Calculated properties

formula; symmetry; case; experiment; functional; remark; calculated band gap Eg [eV]
B3N2P; I-4m2, #119; at 6 GPa; -; HSE06; -; 2.4
KCuH2; C2/m; -; -; MS1; -; 1.6
Ge5SiN8; F-43m, #216; +1.5% biaxial strain in the (111) plane, other dimensions held; -; HSE06; -; 3.1
TaVIr2O8; Immm, #71; +1% biaxial strain in the (001) plane; -; HSE06; -; 0.0
pyrite-type SiN2; -; -2% uniaxial strain along [111]; -; PBEsol; -; 5.1
InGa2Al3Sb6; P3m1; -; -; HISS+SOC; -; 0.6
Sb3AsS2Se4; Cm, #8; -; -; r2SCAN+SOC; -; 0.4
In3Al2AsSb4; R3m, #160; -1% biaxial strain in the (0001) plane; -; B1WC; -; 0.4
NiPt; Pm-3m, #221; -; Pt0.5Ni0.5 (alloy, disordered fcc, Fm-3m): band gap = 0 eV (a metal, no gap); HISS; -; 0.0
BaSrAl4S4Se4; C222, #21; -; -; HSE06; -; 4.4
Cu2ZnSnS3Se; P1, #1; -; -; WC; doubtful: the gap is so narrow that the bands may be crossed or inverted; 0.0
Ga3AlN3Sb; Cm, #8; on the lattice of In3AlN3Sb; -; SCAN; doubtful: the gap is so narrow that the bands may be crossed or inverted; 0.0
CaRuAs; P-6m2; -; -; rMS-RPBEl; -; 0.0
BaPb2F6; Immm; at 7.5 GPa; -; HSE06; -; 5.7
Ba4Y3BiO10; P1, #1; -; -; HISS; -; 4.9
Fe4HfSi3; P4/mmm, #123; -1% biaxial strain in the (001) plane; -; HSE06; doubtful; 0.5
ZnMoN2; P63/mmc, #194; -0.75% biaxial strain in the (10-10) plane; -; AM05; -; 0.3
δ-gallium selenide; -; +2% uniaxial strain along [11-20]; GaSe (P63mc): band gap = 3.5 eV (film, 1 layer, 77 K, scanning tunnelling spectroscopy); HSE06+D3(BJ); -; 1.7
Ca2GeI6; R-3m; -; -; HSE06+D3(BJ); -; 2.7
Ge3As4; Fd-3m; -; -; r²SCAN; -; 0.0
Ge5HfN8; R-3m, #166; -; -; B3PW91; -; 2.6
MgVGe; P4/nmm, #129; at 4 GPa; -; vdW-DF3-opt1; -; 0.0
Zn5Ag; P4/mmm, #123; on the lattice of Au5Ag; -; LDA; -; 0.0
Li3SbSe3S; Cm; -; -; rSCAN; -; 2.0